| Crystal | Symmetry | Case | Method | Average volume per atom [Å³/atom] | observed |
|---|---|---|---|---|---|
| monoclinic Cd2HgPbSTe3 | Pm | - | PET-OMAD-S (machine-learned potential) | 34.5 | - |
| rhombohedral tellurium | R-3 | at 1.5 GPa | PET-OMAD-S (machine-learned potential) | 31.0 | Te (P3121) at ambient pressure: volume 33.94 Å³/atom (diffraction) |